VIr5 (P4/mmm) | WC | computed band gap 0.00 eV
Hg4SSeTe2 (#111) | SCAN0 (remark: doubtful: the run may have ended in a false, metastable or unconverged electronic or spin state) | computed band gap 0.46 eV
ZnGa2GeN4 (#121), +4.5% biaxial strain in the (001) plane | r²SCAN | computed band gap 1.66 eV [observed: unstrained ZnGa2GeN4 (alloy, P63mc): band gap 3.02 eV]
Y3Au3Ag3Al2Ga (#44) | vdW-DF-C09 | computed band gap 0.00 eV
BaPtIn3 (#107) | HSE | computed band gap 0.00 eV
1T-TiSe2 (#164) | N12-SX | computed band gap 0.00 eV [observed: band gap 0.08 eV (1T, normal state (1x1x1), 300 K, ARPES)]
rhombohedral Al4C3, -0.75% biaxial strain in the (11-20) plane | GGA-PBEsol | computed band gap 1.14 eV [observed: unstrained Al4C3 (R-3m): band gap 3.0 eV (approximate value)]
Cs2Hg3Hf2S8 (#2) | HSE12s | computed band gap 3.11 eV
Nb4Se5STe2 (#1) | HSE06+D3(BJ) | computed band gap 0.00 eV
L12 Fe3Ge, -0.8% biaxial strain in the (001) plane | DFT-LDA | computed band gap 0.00 eV
MgCd2Pd3Zn2 (#71) | r²SCAN | computed band gap 0.00 eV
CsInS2 (#15) | GGA-PBEsol | computed band gap 2.45 eV
Na2CsNbO4 (#121) | HISS | computed band gap 6.28 eV
Mg2PtCu (Fm-3m) | HSE12s | computed band gap 0.00 eV
C (#166) | MS2 | computed band gap 0.00 eV [observed: C (diamond, Fd-3m): band gap 5.5 eV (300 K)]
SrPbP (#129), at 4.5 GPa | GGA-PBEsol | computed band gap 0.00 eV